DFT results

Compound, Space group, experiment, Functional, B0 [GPa]
cubic Hg1 Mg3 S4, P-43m, -, r2SCAN+rVV10, 61
monoclinic Lu1 O4 Y1, Cm, -, r²SCAN, 165
triclinic Bi8 In4 Nb3 O28 Tc1, P1, -, r²SCAN, 91
monoclinic Hf4 N8 Zr3, C2/m, -, DFT-LDA, 260
Mo24Si7P, Im-3, -, GGA-PBEsol, 269
rhombohedral S1 Sb4 Te2, R-3m, -, r²SCAN, 20
orthorhombic Pt5 Si1 Zn2, Pbam, -, r²SCAN, 218
tetragonal Bi2 O2 Te1, I4/mmm, -, r2SCAN+rVV10, 84
monoclinic As1 Sc6 Se3, P2_1/m, -, r²SCAN, 76
tetragonal Ag9 Sr1 Zn2, I4_1/amd, -, GGA-PBEsol, 91
SrCaAl2Si2N6, P1, -, r²SCAN, 175
rhombohedral Hf2 In2 Rh3, R3m, -, r²SCAN, 160
SiF4, I-43m, -, r2SCAN+rVV10, 12
triclinic Ga1 O3 V1, P-1, -, r2SCAN+U, 176
Lu2CoGa3, P-3m1, -, r2SCAN+rVV10, 99
Sc4HfN4, R-3m, -, r²SCAN, 165
trigonal Al35 As36 Cu1, P-3m1, -, GGA-PBEsol, 90
orthorhombic Ba2 Ge1 Pd2, Fdd2, -, r2SCAN+rVV10, 52
orthorhombic Cu9 In3 La2, Pnnm, -, r²SCAN, 99
monoclinic Ni1 S3 Sb1, C2/m, -, r²SCAN, 39
monoclinic Ba3 P6 Si4, P2_1/m, -, r²SCAN, 55
monoclinic B8 Pd15 Sn1, Cm, -, r²SCAN, 169
orthorhombic B1 Ca1 O4 Y1, Pnma, -, r²SCAN, 102
HgZnSeS, R3m, -, r2SCAN+rVV10, 65
hexagonal Mn3Sn, P63/mmc, "bulk modulus 64.5 GPa (hexagonal kagome, antiferromagnetic, single crystal, 300 K, resonant ultrasound spectroscopy)", r²SCAN, 76
triclinic O7 Pb4 Rb2, P-1, -, r²SCAN, 40
orthorhombic Ag2 Cd1 In1, Pmm2, -, r²SCAN, 78
tetragonal Ca1 Cu9 Ga4, I4/mcm, -, r²SCAN, 117
orthorhombic La1 Mg2 Ni1, Cmcm, -, r²SCAN, 53
orthorhombic Au4 Ba3 Sb4, Immm, -, r2SCAN+rVV10, 62
tetragonal Pd2 Si2 Zr1, I4/mmm, -, r²SCAN, 173
tetragonal Li1 Nb8 Rh23, P4/mmm, -, r²SCAN, 260